Calculated properties

When Ca16NiO32Si7 [Cm] is calculated with r2SCAN meta-GGA (remark: the magnetic order is undecided), the largest atomic moment is 1.99 μB, the magnetisation is 0.06 T and the lead of parallel spins over the best other order is 0.0 meV per magnetic atom. When OSc2Sn [Pnma] is calculated with r²SCAN+rVV10, the largest atomic moment is 0.16 μB, the magnetisation is 0.08 T and the size of the spin polarisation at Fermi level is 7 %. We ran r²SCAN0 on Ba7Sr8MnO16 [C2/m] (remark: the magnetic order is undecided) and found that its largest atomic moment is 4.13 μB, its magnetisation is 0.00 T and its lead of parallel spins over the best other order is 0.0 meV per magnetic atom. We ran r2SCAN meta-GGA on Ca7MnO32Sr24 [R3m] (remark: the magnetic order is undecided) and found that its largest atomic moment is 3.96 μB, its magnetisation is 0.06 T and its lead of parallel spins over the best other order is 0.0 meV per magnetic atom. We ran r²SCANh on Ca8Ge7O24V [P-1] (remark: the magnetic order is undecided) and found that its largest atomic moment is 0.78 μB, its magnetisation is 0.03 T and its lead of parallel spins over the best other order is 0.0 meV per magnetic atom. When CoSn2 [C2/m] is calculated with r2SCAN meta-GGA, the largest atomic moment is 0.96 μB, the magnetisation is 0.12 T, the size of the spin polarisation at Fermi level is 37 % and the lead of parallel spins over the best other order is 17 meV per magnetic atom. When Cr3NaO8 [C2/m] is calculated with r²SCAN+U, the largest atomic moment is 2.32 μB, the magnetisation is 0.00 T and the lead of parallel spins over the best other order is -5 meV per magnetic atom. When Cs12F28Ir3Pd [Immm] is calculated with r2SCAN meta-GGA (remark: the magnetic order is undecided), the largest atomic moment is 0.52 μB, the magnetisation is 0.04 T and the lead of parallel spins over the best other order is 0.0 meV per magnetic atom. We ran r²SCAN+rVV10 on CoCd3Zn4Sn8Sb16 [I-4] and found that its largest atomic moment is 2.05 μB, its magnetisation is 0.00 T and its lead of parallel spins over the best other order is -49 meV per magnetic atom. When CoO48P16Sn3Zn4 [P1] is calculated with r2SCAN meta-GGA (remark: the magnetic order is undecided), the largest atomic moment is 2.62 μB, the magnetisation is 0.04 T and the lead of parallel spins over the best other order is 0.0 meV per magnetic atom. When FeGeSc [P-62m] is calculated with r2SCAN meta-GGA, the largest atomic moment is 2.79 μB, the magnetisation is 0.00 T, the size of the spin polarisation at Fermi level is 0.00 % and the lead of parallel spins over the best other order is -9 meV per magnetic atom. In the lab, it shows an ordered moment of 0.53 μB (hexagonal Fe2P-type, single crystal, for Fe, 4 K, single-crystal neutron diffraction). When Fe14GeTi [Cmmm] is calculated with r2SCAN meta-GGA, the largest atomic moment is 2.82 μB, the magnetisation is 2.08 T and the size of the spin polarisation at Fermi level is 38 %. When Mg2Ni2O9Ta2 [P-3c1] is calculated with r²SCAN+U, the largest atomic moment is 1.71 μB, the magnetisation is 0.00 T and the lead of parallel spins over the best other order is -3 meV per magnetic atom. We ran r2SCAN meta-GGA on CuGaNi3 [Pnma] (remark: the magnetic order is undecided) and found that its largest atomic moment is 0.20 μB, its magnetisation is 0.08 T, its size of the spin polarisation at Fermi level is 41 % and its lead of parallel spins over the best other order is 1 meV per magnetic atom. We ran r²SCAN+U on CaFeLaO6W [P1] and found that its largest atomic moment is 3.42 μB, its magnetisation is 0.00 T and its lead of parallel spins over the best other order is -30 meV per magnetic atom. We ran r²SCAN+rVV10 on Ba2CuO3 [Immm] and found that its largest atomic moment is 0.41 μB, its magnetisation is 0.00 T and its lead of parallel spins over the best other order is -50 meV per magnetic atom. We ran r2SCAN meta-GGA on CrV5 [Cmmm] and found that its largest atomic moment is 1.11 μB, its magnetisation is 0.18 T, its size of the spin polarisation at Fermi level is 3 % and its lead of parallel spins over the best other order is -13 meV per magnetic atom. We ran r²SCAN+rVV10 on Y6CN2 [C2/m] and found that its largest atomic moment is 0.13 μB, its magnetisation is 0.00 T and its size of the spin polarisation at Fermi level is 0.00 %. When Rh2MnGa [Fm-3m] is calculated with r2SCAN meta-GGA, the largest atomic moment is 3.86 μB, the magnetisation is 0.00 T, the size of the spin polarisation at Fermi level is 0.00 % and the lead of parallel spins over the best other order is -31 meV per magnetic atom. We ran r2SCAN meta-GGA on La3Ni2O7 [Cmcm] and found that its largest atomic moment is 1.39 μB, its magnetisation is 0.00 T and its lead of parallel spins over the best other order is -35 meV per magnetic atom. When it is measured, the ordered moment is 0.66 μB (powder, for Ni, 4 K, muon spin rotation). We ran r2SCAN meta-GGA on FeCo2 [I4/mmm] and found that its largest atomic moment is 2.99 μB, its magnetisation is 2.26 T, its size of the spin polarisation at Fermi level is 58 % and its lead of parallel spins over the best other order is 239 meV per magnetic atom. We ran HSEsol on Y3Ru(PO4)4 [P1] and found that its largest atomic moment is 3.45 μB, its magnetisation is 0.00 T and its lead of parallel spins over the best other order is -4 meV per magnetic atom. We ran r²SCAN+U on FeMoO4 [P2/c] and found that its largest atomic moment is 3.40 μB, its magnetisation is 0.00 T and its lead of parallel spins over the best other order is -9 meV per magnetic atom. We ran r2SCAN meta-GGA on Co3Ga2Gd [P6/mmm] (remark: the magnetic order is undecided) and found that its largest atomic moment is 7.22 μB, its magnetisation is 0.51 T, its size of the spin polarisation at Fermi level is 31 % and its lead of parallel spins over the best other order is -42 meV per magnetic atom.